We ran r2SCAN on the Sc-Pd-Mg compound ScPd<sub>2</sub>Mg<sub>2</sub> in No. 164 (in the ScPd<sub>2</sub>In<sub>2</sub> lattice) and found that its out-of-plane (c-axis) ρλ product is 10.54 10⁻¹⁶ Ω m². We ran r2SCAN+SOC on Hf<sub>2</sub>GaC (hafnium gallium carbide) in No. 166 (uniaxial strain ε = +1.5% along [11-20]) and found that its density of states N(E) averaged over approximately E<sub>F</sub> ± 0.2 eV is 0.267 states/eV per atom and its Fermi velocity averaged over the Fermi surface is 6.610 10⁵ m/s. When MgTe (magnesium telluride) in No. 216 (uniaxial strain ε = -2.4% along [001]) is calculated with WC, the calculated smallest direct gap is 2.253 eV. In the lab, unstrained MgTe (F-43m) shows a band gap of 3.6 eV. When the Hf-Sn compound Hf<sub>2</sub>Sn in No. 140 is calculated with r2SCAN, the E<sub>f</sub> is -0.34 eV atom⁻¹. We ran WC on MgCd<sub>2</sub>STe<sub>2</sub> in No. 156 and found that its electron effective mass is 0.10 m0. We ran r2SCAN on MgAg2SnS4 in P-42m (-3% biaxial strain in the (001) plane, other dimensions held) (remark: without LO-TO splitting) and found that its ω<sub>max</sub>(Γ) is 388 cm-1. When Zr<sub>2</sub>InN MAX phase is calculated with PBEsol, the phonon-limited basal-plane resistivity at 300 K is 28.25 μΩ cm, the 300 K lattice-scattering resistivity along c is 28.96 μΩ cm, the electron-phonon coupling strength λ is 0.337 and the average distance an electron travels between collisions at 300 K is 7.600 nm. When Hf<sub>2</sub>InN (hafnium indium nitride) in No. 194 is calculated with rev-vdW-DF2, the density of states N(E) averaged over approximately E<sub>F</sub> ± 0.2 eV is 0.360 states/eV per atom. We ran SCAN0 on ordered Zn<sub>0.75</sub>Hg<sub>0.25</sub>Se in No. 215 and found that its calculated band gap E<sub>g</sub> is 2.40 eV. When SrMgZn<sub>2</sub>F<sub>8</sub> (strontium magnesium zinc fluoride) in No. 65 (ε<sub>biax</sub> = +2.4% in the (001) plane, all other strains zero) is calculated with PBEsol (remark: without LO-TO splitting), the ω<sub>max</sub>(Γ) is 455 cm-1. We ran HSE06 on IrRhZnSi (iridium rhodium zinc silicide) in No. 216 and found that its E<sub>f</sub> is -0.70 eV atom⁻¹. When TiS in P63/mmc (-2.4% biaxial strain in the (10-10) plane, other dimensions held) is calculated with r2SCAN, the Fermi velocity averaged over the Fermi surface is 2.901 10⁵ m/s, the E<sub>strain</sub> is 20.05 meV atom⁻¹ and the average in-plane stress (tensile positive) is -9.672 GPa.